ZnCd$_2$BeTe$_4$ (#160), +2% isotropic strain within the (0001) plane
functional: DFT-r2SCAN
calculated band gap E$_g$: 1.48 eV

GaInAs$_2$O$_8$ (#2), lattice parameters set to InGaSb$_2$O$_8$ values
functional: DFT-PBEsol
calculated band gap E$_g$: 0.00 eV

Ga$_2$AlK$_3$O$_6$ (#12)
functional: DFT-r2SCAN
calculated band gap E$_g$: 4.42 eV

HfMgN$_2$ (#141)
functional: DFT-PBEsol
calculated band gap E$_g$: 0.64 eV

HgMgS$_2$ (#115), uniaxial strain ∥ [100]: -1%
functional: revM06
calculated band gap E$_g$: 3.56 eV

AlInCu$_2$Au$_2$Ti$_2$ (#115)
functional: DFT-PBEsol
calculated band gap E$_g$: 0.00 eV

AgPt$_4$Cd$_3$ (#139)
functional: DFT-r2SCAN
calculated band gap E$_g$: 0.00 eV

Cd$_2$InTlF$_4$Cl$_2$ (#107), at 4 gigapascals
functional: DD-r2SCANH
calculated band gap E$_g$: 3.69 eV

SnCaAg$_2$Cl$_6$ (#146), lattice parameters set to Ag$_2$PbSnCl$_6$ values
functional: DFT-r2SCAN
calculated band gap E$_g$: 3.61 eV

ilmenite-type SnZnO$_3$
functional: DFT-r2SCAN
calculated band gap E$_g$: 2.20 eV
measured: optical gap 3.7 eV (at an unstated temperature, by optical absorption)

SnVTi$_2$ (#123), lattice parameters set to Ti$_2$TaSn values
functional: DFT-r2SCAN
calculated band gap E$_g$: 0.00 eV

CsCl-type RuSi, uniaxial strain ∥ [111]: -2.4%
functional: MS2
calculated band gap E$_g$: 0.00 eV
measured: unstrained RuSi (P213): band gap 0.31 eV (activated resistivity)